When a neutral Ag-on-In antisite in L12 Ag3In (space group Pm-3m) (32-atom cell) is calculated with PBEsol (remark: doubtful: the k-mesh, or the interpolation on it, may be too coarse), the density of electronic states g(E) within roughly 0.4 eV on either side of the Fermi level is 0.284 states/eV per atom.
When a (100)-oriented film of WMoSi4 (~8 Å slab cut parallel to the {001} planes of the tetragonal parent structure) is calculated with RPBE, the density of electronic states g(E) within roughly 0.2 eV on either side of the Fermi level is 0.543 states/eV per atom.
We ran revPBE on a (1 1 1)-oriented surface of L12-ordered Fe3Pt (6.4 Å thick) and found that its density of electronic states g(E) within roughly 0.2 eV on either side of the Fermi level is 1.219 states/eV per atom, its DOS spin polarization near EF is -73.66 % and its max. atomic spin moment ms is 2.941 μB.
When YSc2Al2N5 (space group C2/m) is calculated with PET-MAD-S 1.6+D3(BJ) (machine-learned potential), the incompressibility is 199 GPa.
We ran PBE on FeCl2 (space group P42/mnm) (remark: not the ground state) and found that its atomic volume is 21.1 A^3/atom. In the lab, FeCl2 (R-3m) shows a volume of 21.91 Å³/atom (diffraction).
When BaPbHf2O6 (space group P4/mmm) is calculated with PBE, the electron band mass is 0.66 m_0.
When the (100) surface of Mg3H2Cl4 (space group I4/mmm) (14.6 Å film) is calculated with PBEsol, the electron affinity χ is 3.39 eV.
When a two-dimensional (2D) nanosheet of CaPb3I8 (space group P-3m1) (1 monolayer) is calculated with HSE06@PBE, the calculated bandgap is 3.46 eV.